First-principles data

orthorhombic bismuth selenide (Bi2Se3) (No. 62) by the study of doping limits (r²SCAN+rVV10, against HSE06's band edges) -> n-type doping limit below the conduction-band bottom 0.05 eV, p-type doping limit above the valence-band top 0.21 eV, higher doping limit 0.21 eV
TaMo6 (I4/mmm) by DFT (r2SCAN) -> magnetic moment 0.00 μB per atom
monoclinic Ca-Zn-Ga compound Ca2ZnGa3 (No. 8), H(i) defect by DFT (r2SCAN) -> binding energy of one added H atom 0.01 eV, volume that one added H atom takes up 3.2 Å³, change of the cell's net moment with one H atom added 0.00 μB
orthorhombic AsLiMoO6 (No. 33) by DFT (r2SCAN) -> formation energy -1.86 eV per atom
orthorhombic thulium cobaltite (TmCoO3) (No. 62) by hybrid DFT (HSE06) (remark: 4f levels left out) -> calculated least direct gap 3.31 eV, calculated band gap with spin-orbit coupling 3.23 eV
tetragonal Sr7Pb3N2 (strontium lead nitride) (No. 139), (001) slab by DFT (r2SCAN) -> surface energy 0.24 J/m²
tetragonal Sc-Ni-Sn compound Sc2Ni2Sn(211) slab (No. 127), no spin by DFT (r2SCAN) -> work function 3.83 eV
orthorhombic ZrRhP (zirconium rhodium phosphide) (No. 62) by r²SCAN+rVV10 -> volume 15.2 Å³ per atom
monoclinic yttrium pyrogermanate (Y2Ge2O7) (No. 11) by DFT (r2SCAN) -> volume 13.7 Å³ per atom; vs experiment: Y2Ge2O7 (P43212): volume = 13.01 Å³/atom (295 K, diffraction)
Cr7TiO12 (P1) by DFT (r2SCAN) -> volume 9.8 Å³ per atom
orthorhombic Pm2InTe (promethium indium telluride) (No. 63) by DFT (r2SCAN) -> shear modulus 33 GPa, Young's modulus 84 GPa
monoclinic Ba2LaAg5Se6 (barium lanthanum silver selenide) (No. 12), (100) slab by r²SCAN+rVV10 -> surface energy 0.66 J/m²
hexagonal Ge2Ho3Si3 (No. 190) by DFT (r2SCAN) (remark: 4f moments left out) -> magnetic moment 0.00 μB per atom
Cu9SbAs2S12 (I-42m) by hybrid DFT (HSE06) -> volume 18.9 Å³ per atom
orthorhombic Na2ZnI4 (sodium zinc iodide) (No. 62) by r²SCAN+rVV10 -> volume 36.2 Å³ per atom
tetragonal Nb-Ga-Sn compound Nb5GaSn2(211) slab (No. 140) by r²SCAN+rVV10 -> work function 3.87 eV